CrMnB₄ in P6/mmm; r2SCAN+SOC; net magnetic moment μ 0.71 μ_B/atom
Au₃CuNi₈ in P6̄m2; GAM (remark: doubtful); net magnetic moment μ 0.36 μ_B/atom
Ag₂EuSi₂ in I4/mmm, +0.8% biaxial strain in the (110) plane; r2SCAN; net magnetic moment μ 1.36 μ_B/atom
VBaNaF₆ in P312, -1% biaxial strain in the (0001) plane; HSE06; net magnetic moment μ 0.22 μ_B/atom
TiCl3, sheet, +4% uniaxial strain along a shortest lattice vector; PBEsol; net magnetic moment μ 0.25 μ_B/atom
NaGdS₂ in R3̄m; MS1; net magnetic moment μ 1.75 μ_B/atom; vs measured: saturation moment per atom 1.8 μB (powder, 0.5 K, SQUID magnetometry)
InCu₂AuCo₂ in P3m1, at 4 GPa; r2SCAN-L; net magnetic moment μ 0.38 μ_B/atom
Fe2GaC in P-6m2, -3% biaxial strain in the (10-10) plane, other dimensions held; HSE06; net magnetic moment μ 0.00 μ_B/atom
ZnCo₂Fe in Fm3̄m; SCAN; net magnetic moment μ 1.39 μ_B/atom
Nb₂VS₃Se₃ in P3m1; r2SCAN+rVV10; net magnetic moment μ 0.13 μ_B/atom
Ni₄PtCo₄ in I4/mmm, +2.4% uniaxial strain along [100]; rMS-RPBEl; net magnetic moment μ 1.15 μ_B/atom
UCs₂I₆ in P3̄m1; PBEsol; net magnetic moment μ 0.22 μ_B/atom
Sn₂ZnNiU₂ in P6̄m2, +3% biaxial strain in the (0001) plane; PBEsol+SOC; net magnetic moment μ 0.79 μ_B/atom
MnBiO3 in Pm-3m; PBEsol; net magnetic moment μ 0.75 μ_B/atom; vs measured: MnBiO3 (monoclinic perovskite, C2/c): saturation moment per atom 0.72 μB
Co₂TaMg in Fm3̄m, on the lattice of MgTaIr2; LDA; net magnetic moment μ 0.22 μ_B/atom
RuMnGdGe₂ in I4̄m2; PBEsol; net magnetic moment μ 0.86 μ_B/atom
AgPt₄Eu in F4̄3m; PBEsol+U (remark: not the ground state); net magnetic moment μ 1.16 μ_B/atom
Ni₅Co₂Fe₃ in P3m1; MVS; net magnetic moment μ 1.53 μ_B/atom
CrNiF₅ in C2/c; HSEsol; net magnetic moment μ 0.71 μ_B/atom
Cu₂Ni₂Co₃ in R3m; LDA; net magnetic moment μ 0.83 μ_B/atom
MnGe₃Te₄ in R3̄m; HSE12; net magnetic moment μ 0.62 μ_B/atom
Co5Pd4Ni in P3m1, +2% uniaxial strain along [1-100]; r2SCAN; net magnetic moment μ 1.16 μ_B/atom
GaCrSe₃ in P2₁/m, spins ferromagnetic; LDA; net magnetic moment μ 0.60 μ_B/atom
Pt₃Mn₅ in P4/mmm; r2SCAN; net magnetic moment μ 2.49 μ_B/atom